Calculations on YIn4N5 [C2/m] (in the YSc4N5 lattice) with r²SCAN+D3(BJ) yield a calculated min. direct gap of 1.538 eV. With PET-MAD-S 1.6 (machine-learned potential), we obtain for Ge4S3Se [R-3m] a lowest zone-centre optic mode frequency (negative when imaginary) of -135.7 cm-1. Calculations on AlAs (aluminum arsenide) [P63/mmc] with LDA yield a V/N of 26 Å3/atom. As measured, AlAs (F-43m) has a volume of 22.67 Å³/atom (diffraction). With rSCAN, we obtain for ordered Ba0.5Sr0.5HfO3 [Fm-3m] an electron effective mass of 0.48 mₑ. Calculations on Pt3Cd4 [C2/m] (-1% biaxial strain in the (001) plane) with GGA-PBE yield a longest Pt–X distance (X = first-shell neighbor) of 2.863 Å and a perpendicular strain ε⊥ along the (001) normal of 1.083 %. With HSE06@PBE, we obtain for ordered Ga0.5Al1.5O3 [R3] (+1.5% shear, axes [11-20] and [1-100]) (remark: doubtful: the step to a band edge, which was taken from another method's bands, may not hold here) a calculated band gap Eg of 6.6 eV. When Ga0.5Al1.5O3 (alloy, R-3c) is measured, the band gap is 7.88 eV (film, XPS energy-loss onset). With GGA-PBEsol, we obtain for HfVN2 [P4/mmm] (↑↓↑↓ spin stacking of (110) planes) a theoretical density of 10.51 g/cm³ and an average nearest-neighbor distance ⟨dNN⟩ of 2.163 Å. Calculations on a nanosheet of InSbSTe2 with LAK (remark: doubtful) yield a VBM depth below vacuum of 5.7 eV. Calculations on rock salt potassium chloride [Fm-3m] with GGA-PBEsol yield a calculated band gap Eg of 5.0 eV. In the lab, it shows a band gap of 8.5 eV (NaCl structure, approximate value). Calculations on ordered In0.25Ga0.75Se0.75S0.25 [P3m1] ([1-100] axis strained by +4.5%, remaining dimensions unchanged) with r²SCAN+rVV10 yield a strain energy per atom of 14.00 meV per atom and an applied uniaxial stress (σ > 0 for tension) of 3.839 GPa. Calculations on Ni2Se3O8 [C2/c] with r²SCAN yield a largest atomic spin magnetic moment of 1.690 Bohr magnetons. With GGA-PBE, we obtain for ordered YSc0.5In0.5N2 [C2/m] ((100) plane strained biaxially by -1%) a unit-cell edge length a of 11.10 Å, a lattice parameter b of 3.348 Å, a length of lattice vector c of 5.813 Å, a theoretical density of 6.139 g/cm³, an average nearest-neighbor distance ⟨dNN⟩ of 2.333 Å and a minimum distance from N to its nearest neighbors of 2.308 Å. Calculations on ordered Zr0.75Ti0.25S2 [I-42m] with GGA-PBE yield a calculated band gap Eg of 0.6 eV. With HSE06@PBE, we obtain for Al3BN4 [P3m1] a calculated min. direct gap of 5.919 eV. Calculations on Al3P2As [P3m1] with GGA-PBE yield a V/N of 22 Å3/atom. Calculations on Fe (iron) [Im-3m] (initial space group Fmmm, No. 69) with r²SCAN yield a calculated band gap Eg of 0.0 eV. Experimentally, it has a band gap of 0 eV (a metal, no gap). Calculations on TiNbN2 [C2/m] (-3% biaxial strain in the (001) plane) with GGA-PBEsol yield a V/N of 10 Å3/atom. Calculations on MgGeSi2N4 [I-4] (at a pressure of 4 GPa) with SevenNet-0 (machine-learned potential) (remark: doubtful: it relaxed to a cell whose proportions differ from the given one's by over 8%) yield a V/N of 11 Å3/atom. With GGA-PBE, we obtain for Pb3Sn [R3m] a V/N of 42 Å3/atom. With PW91, we obtain for Mn3InC [Pm-3m] (↑↓↑↓ spin stacking of (111) planes) a net magnetic moment μ of 0.0 μB per atom. With GGA-PBEsol, we obtain for Al2NP [P-4m2] ((110) plane strained biaxially by +0.8%) a V/N of 15 Å3/atom. With HSE06@PBE, we obtain for Ge2Si3 [C2/m] (+2% biaxial strain in the (001) plane, other dimensions held) a calculated band gap Eg of 0.9 eV. Calculations on Zr2As3NS12 [Pm] with r²SCAN yield a formation energy per atom of -0.4 eV atom⁻¹. With PET-MAD-S 1.6 (machine-learned potential), we obtain for SrAlS2F [P4/mmm] a B0 of 88 GPa. With PET-OMat-S (machine-learned potential), we obtain for NaAlSi [P4/nmm] ((110) plane strained biaxially by -1%) a strain energy per atom of 0.929 meV per atom and a mean in-plane stress (negative in compression) of -0.722 GPa. Calculations on Pb2ZnO3 [Immm] with GGA-PBEsol yield a V/N of 15 Å3/atom. With r²SCAN, we obtain for CuPt-ordered InP0.5As0.5 (+1% strain applied along the [0001] axis) a V/N of 27 Å3/atom. Calculations on CrH2 [Fm-3m] with GGA-PBE (remark: not the ground state) yield a D(E) averaged from about 0.2 eV below to about 0.2 eV above EF of 0.560 states/eV per atom, a Fermi-surface average of vF of 3.304 10⁵ m/s, a spin polarisation near the Fermi level of 24.85 %, a Hill shear modulus of 97.48 GPa, a polycrystalline Young's modulus (Hill) of 242.7 GPa and a second-order elastic constant C11 of 293.0 GPa. With GGA-PBE, we obtain for PbMg2N2 [P-3m1] (remark: without LO-TO splitting) a highest optical phonon frequency at Γ of 450 cm-1. With GGA-PBE, we obtain for YSc2GaN4 [P4/mmm] an electron effective mass of 0.22 mₑ. With GGA-PBE, we obtain for HfV4C2N3 [R3m] (at a pressure of 8 GPa) a D(E) averaged from about 0.2 eV below to about 0.2 eV above EF of 0.589 states/eV per atom. With PBE+D3(BJ), we obtain for Mo3ReS5Se3 [Pm] (-1% strain applied along the [010] axis) a D(E) averaged from about 0.4 eV below to about 0.4 eV above EF of 0.251 states/eV per atom, a strain energy per atom of 0.924 meV per atom and an applied uniaxial stress (σ > 0 for tension) of -1.541 GPa.